| compound | symmetry | case | theory | remark | formation energy [eV per atom] | measured |
|---|---|---|---|---|---|---|
| tetragonal YOCl | P4/nmm, #129 | - | DFT (PBEsol) | doubtful: it includes the strain energy of another functional's geometry | -3.2 | formation enthalpy = -1005 kJ/mol (powder, 298 K, solution calorimetry in 4 N HCl) |
| ordered Cd0.75Hg0.25Te | Cm, #8 | - | SevenNet-l3i5 (machine-learned potential) | - | -0.4 | - |
| ordered PtTe1.25S0.75 | - | freestanding sheet | SevenNet-l3i5 (machine-learned potential) | - | -0.4 | - |
| Ag1 K2 Sb1 | Cmcm, #63 | - | SCAN | doubtful: it includes the strain energy of another functional's geometry | -0.5 | - |